First-principles data

crystal, symmetry, expt., method, remark, result
RbYSe2 (rubidium yttrium selenide), No. 166, -, r2SCAN+rVV10, -, mass density 4.57 g/cc; decomposition energy ΔE_d (compound minus competing phases) -173 meV/atom; cohesive energy (E_coh) 4.69 eV per atom
Yb2Tl intermetallic, No. 62, -, "PBEsol, Reuss's bound at 300 K", -, PBEsol Reuss bulk modulus K_R at 300 K 33 GPa
PdPtSi2 (palladium platinum silicide), No. 31, -, r²SCAN, -, mass density 9.95 g/cc; decomposition energy ΔE_d (compound minus competing phases) -11 meV/atom; total density of states (TDOS) at E_F 0.24 per eV per atom
CsIO3, No. 31, "CsIO3 (R3m): volume 20.37 Å³/atom (296 K, diffraction)", r2SCAN+rVV10, -, volume 20 Å3/atom
Li3RhH4 (lithium rhodium hydride), No. 63, -, r²SCAN, -, volume 9 Å3/atom
NbH, I-4m2, -, r²SCAN, -, ΔE_f -0.3 eV per atom
TiTe3 (titanium telluride), No. 11, -, r2SCAN+rVV10, -, α_sol (flat surface) 51 %; plasmonic FOM (−Re ε/Im ε) at 1550 nm 0.00; R at 1550 nm 53 %; reflectance contrast between polarisations at 1550 nm 30 points
CrB-type NbB, Cmcm, "resistivity 64.5 μΩ cm (293 K, compiled value from a 1956 measurement)", r²SCAN, -, room-temperature resistivity 10 μΩ·cm
1T-RhTe2, P-3m1, -, r²SCAN, -, smallest principal value of the phonon-limited resistivity tensor at 300 K 31.15 μΩ·cm; electrical resistivity anisotropy ratio (max/min) 1.99; ρ_ph(77 K) from Ziman's formula with r2SCAN 7.52 μΩ·cm; temperature coefficient of the phonon-limited resistivity at 300 K in r2SCAN 0.347 % per K; Drude mean free time of electrons at 300 K from the r2SCAN functional 5.3 fs; unscreened plasma frequency ω_p from the r²SCAN functional 4.99 eV
rocksalt PaP, -, -, r²SCAN, -, ΔE_f -1.5 eV per atom
TlNbO3 (thallium niobium oxide), No. 221, -, r²SCAN, -, total magnetic moment per atom 0.0 Bohr magnetons per atom
KLiO, P4/nmm, -, the Bethe-Salpeter equation (on r2SCAN's bands), -, S_1 exciton binding energy (BSE) 0.710 eV; energy separation from S_1 to the first bright excitonic state 0.000 meV; splitting between the lowest singlet and the first non-dark singlet 0.000 meV; total oscillator strength density of the lowest-lying bright exciton 2.14 per nm³; polarization-maximized oscillator strength of the lowest bright excitonic transition 3.2 per nm³; E(S_1) − E(T_1) 87.7 meV
GeCl2, No. 62, -, rev-vdW-DF2, -, inter-chain binding energy per unit length 173 meV/Å
KHfF5 (potassium hafnium fluoride), No. 2, -, "r2SCAN, of the electrons alone, at long wavelengths", -, index of refraction (n) 1.448; optical birefringence 0.025
In2BN, No. 28, -, r2SCAN+rVV10, -, volume 19 Å3/atom
YC4 (yttrium carbide), No. 63, -, isotropic Eliashberg theory in PBEsol, -, superconducting transition temperature from isotropic Eliashberg theory 0.3 K
Sc3Zr3ReTe2 (scandium zirconium rhenium telluride), No. 189, -, r²SCAN, -, ΔE_f -0.6 eV per atom
DyCuIn2Te3 (dysprosium copper indium telluride), No. 160, -, r²SCAN, 4f moments left out, total magnetic moment per atom 0.0 Bohr magnetons per atom
Ti3O5 (titanium oxide), No. 12, -, r2SCAN+rVV10, -, minimum ħω_p over polarizations 2.31 eV; α_sol (flat surface) 54 %; plasmonic FOM (−Re ε/Im ε) at 633 nm 0.85; R at 633 nm 45 %; reflectance contrast between polarisations at 633 nm 59 points; daylight transmittance at a film thickness of 10 nm 84 %
GeP3, R-3m, -, anisotropic Eliashberg theory in PBEsol, -, T_c (aniso. Eliashberg) 0.4 K
HfCo3 intermetallic, No. 221, -, r²SCAN, -, volume 13 Å3/atom
Sc2Os intermetallic, No. 139, -, PBEsol, -, Allen–Dynes logarithmic average frequency 15.0 meV; λ × mean-squared phonon energy 57 meV²
SrSeO3, No. 62, "SrSeO3 (phase not stated): formation enthalpy -1051.8 kJ/mol (298.15 K, reaction calorimetry)", r2SCAN+rVV10, -, ΔE_f -2.1 eV per atom
LiMoO3, R3c, -, r²SCAN, -, volume 10 Å3/atom